Task: estimate the DFT (PBEsol) result for In$_3$PAs$_2$(10$\bar{1}$0) surface (P$\bar{3}$m1) (10.2 Å film).
Answer: calculated band gap 0.00 eV
Experimentally, bulk In3PAs2 (alloy, F-43m) has a band gap of 0.7 eV (0 K, transmission edge and photoluminescence).

Task: estimate the DFT-LDA result for Cd2In3AlO8 (R-3m).
Answer: calculated largest energy gap near the Fermi level 1.163 eV and calculated HOMO-LUMO gap 1.163 eV

Q: What does r2SCAN+rVV10 give for Ni$_2$SeTe$_2$(001) surface (P$\bar{1}$) (14.9 Å film) (remark: doubtful: it includes the strain energy of another functional's geometry)?
A: The γ$_{surf}$ is 0.39 J/m^2.

Task: estimate the r2SCAN+SOC result for a bismuth-on-antimony substitution (Bi$_{\mathrm{Sb}}$) in Sc$_2$Y$_2$CSb$_2$ (I4/mmm) (1 in 10) (remark: doubtful: it includes the strain energy of another functional's geometry).
Answer: substitutional energy 0.72 eV

Task: estimate the hybrid DFT (HSE06) result for a neutral platinum antisite on the nickel site (Pt$_{\mathrm{Ni}}$) in Al$_3$CuNiPt$_3$ (R3) (32-atom cell).
Answer: DOS within ~0.4 eV of E$_F$ 0.332 states/eV per atom

Task: estimate the DFT (PBEsol) result for the (11-20) surface of HgAsP (R3m) (10.2 Å film).
Answer: γ$_{surf}$ 0.47 J/m^2

Q: What does hybrid DFT (HSE06) give for zinc telluride(010) surface (Pmmn) (13.2 Å film)?
A: The calculated band gap is 2.37 eV.
Experimentally, bulk ZnTe (cubic, F-43m) has a band gap of 2.25 eV (300 K).

Task: estimate the HSE12s result for MoHfN$_2$(100) surface (Pnma) (8.1 Å film).
Answer: DOS within ~0.2 eV of E$_F$ 0.297 states/eV per atom

Task: estimate the MACE-MPA-0 (machine-learned potential) result for LuYbO$_2$Cl$_2$ (P2/m) (remark: doubtful: it includes the strain energy of another functional's geometry).
Answer: formation energy referenced to the R$\bar{3}$m phases of YbOCl and LuOCl -19.39 meV/atom

Task: estimate the PET-OMat-S (machine-learned potential) result for Cr substituting for In (6-fold site) in Pt2In3 (P-3m1) (1 in 18).
Answer: substitutional energy 0.97 eV

Task: estimate the SevenNet-0 (machine-learned potential) result for Ru$_4$Cs$_2$As$_3$P (Amm2).
Answer: G$_H$ 17.04 GPa, polycrystalline Young's modulus (Hill) 44.66 GPa, maximum zone-centre vibrational frequency of the computational cell 307.5 cm^-1, formation energy referenced to the I4/mmm phases of CsRu$_2$As$_2$ and CsRu$_2$P$_2$ 8.719 meV/atom, ν (Hill average) 0.311 and aggregate compressional wave velocity V$_P$ 3.151 km s⁻¹

Task: estimate the DFT (PBEsol) result for a niobium-on-magnesium substitution (Nb$_{\mathrm{Mg}}$) in magnesium metasilicate post-perovskite (1 in 12).
Answer: substitutional energy 5.40 eV